Computed values

| Compound | Space group | Theory | Result | lab value |
|---|---|---|---|---|
| kappa-carbide Co3AlC | - | DFT-r2SCAN | shear modulus G 122 GPa; modulus of elasticity 310 GPa | - |
| monoclinic Cs3NiCl5 | C2/m, no. 12 | r²SCAN+U | net spin moment 0.0 Bohr magnetons per atom | - |
| monoclinic CsKCoO3 | P21/m, no. 11 | r²SCANh | calculated energy gap 2.6 eV | - |
| orthorhombic Na2CdGeO4 | Pmn21, no. 31 | DFT-r2SCAN | ρ 4.24 g/cm^3; signed distance to the hull of all other phases (positive above) 9 meV/atom; energy of cohesion 4.07 eV/atom | - |
| trigonal Mg(CN)2 | P-3m1, no. 164 | DFT-r2SCAN | ρ 1.63 g/cm^3; signed distance to the hull of all other phases (positive above) 726 meV/atom; energy of cohesion 5.18 eV/atom | - |
| trigonal KAlH4 | P3221, no. 154 | DFT-HSE06 | calculated smallest direct band-gap energy Eg,dir 6.49 eV | - |
| rhombohedral LaAlF6 | R-3m, no. 166 | DFT-PBEsol | ρ 5.09 g/cm^3 | - |
| HfMn2 | P63/mmc | DFT-r2SCAN | heat of formation -0.2 eV/atom | formation enthalpy -60.9 kJ/mol (powder, high-temperature direct synthesis calorimetry) |
| rhombohedral K3Ac2Ta3O12 | R-3, no. 148 | DFT-HSE06 | calculated smallest direct band-gap energy Eg,dir 4.65 eV; ρ 7.61 g/cm^3; signed distance to the hull of all other phases (positive above) 86 meV/atom | - |
| rock-salt SrO | Fm-3m | PBE0 | net spin moment 0.0 Bohr magnetons per atom | - |
| monoclinic Na2Cu2F7 | C2/c, no. 15 | DFT-HSE06 | Eg (HSE06) 0.80 eV | - |
| spinel Cd2GeO4 | - | r²SCAN+U | calculated smallest direct band-gap energy Eg,dir 1.29 eV | - |